First-principles data

Mn$_3$IrN (R-3m) by DFT-PBE (remark: not the ground state) => net spin moment 1.79 μB/atom
CoPd, (100) film, about 8 Å thick ({110} on the underlying cubic axes) by DFT (LDA) => net spin moment 1.12 μB/atom
HfTi5Cr2N8 (I4/mmm) by vdW-DF2 (remark: not the ground state) => net spin moment 0.29 μB/atom
VTeSe (P3m1), ultrathin sheet, 1 layer thick by PBE+D3(BJ) => net spin moment 0.29 μB/atom
MnNiSeTe (P3m1) by DFT-PBE => net spin moment 0.80 μB/atom
FeSb$_2$, film with its surfaces parallel to the (010) planes, ~10 Å thick, outermost Sb replaced by Sn by WC => net spin moment 0.52 μB/atom
MnCoF$_4$, film with its surfaces parallel to the (100) planes, ~10 Å thick ({110} of the parent tetragonal lattice), outermost F replaced by Br by DFT-r2SCAN => net spin moment 1.31 μB/atom
bcc Fe (111) (Im-3m), 5.6-Å-thick slab by DFT-PBEsol (remark: doubtful) => net spin moment 2.41 μB/atom
TaCo3 (R-3m), (0001) surface, 16.4 Å film by DFT-r2SCAN => net spin moment 0.52 μB/atom
FeO (P42/mmc), (101) surface, 9.7 Å film by DFT-PBEsol (remark: not the ground state) => net spin moment 1.28 μB/atom
hcp Ni (10-10) (P6$_3$/mmc), 17.2-Å-thick slab by DFT (LDA) => net spin moment 0.63 μB/atom
FeAl, film with its surfaces parallel to the (110) planes, ~8 Å thick, outermost Al replaced by Co by DFT-PBEsol => net spin moment 1.31 μB/atom
MnNbAs$_2$ (P-3m1) by PW91 => net spin moment 0.52 μB/atom
MnFeNi$_2$ (110) (Pmmm), 8.0-Å-thick slab by DFT (LDA) (remark: not the ground state) => net spin moment 1.66 μB/atom
CoRu (11-20) (R-3m), 9.0-Å-thick slab by DFT (LDA) => net spin moment 0.51 μB/atom
VTaO4 (I-4m2) by DFT-PBE => net spin moment 0.33 μB/atom
Heusler VMn2Al (Fm-3m), (110) surface, 10.1 Å film by DFT-r2SCAN (remark: doubtful) => net spin moment 1.17 μB/atom
CoPdNi (11-20) (P3m1), 6.5-Å-thick slab by DFT-PBEsol => net spin moment 0.97 μB/atom
CrTi$_3$ZrN$_5$ (110) (I4mm), 6.4-Å-thick slab by DFT-r2SCAN => net spin moment 0.28 μB/atom
PdNi$_4$ (100) (C2/m), 3.6-Å-thick slab by DFT-PBEsol => net spin moment 0.67 μB/atom
Co, film with its surfaces parallel to the (0001) planes, ~12 Å thick, outermost Co replaced by Cu by DFT-PBE => net spin moment 1.08 μB/atom
TiVO4 (Pc) by HSEsol => net spin moment 0.17 μB/atom
Li$_2$CuO$_2$ (Immm) by DFT-PBE (remark: doubtful) => net spin moment 0.20 μB/atom [experiment: saturation moment per atom = 0.198 μB (single crystal, in a saturating field, 1.45 K, pulsed-field magnetization to 60 T)]
HfVO$_4$ (Pc) by DFT-r2SCAN => net spin moment 0.17 μB/atom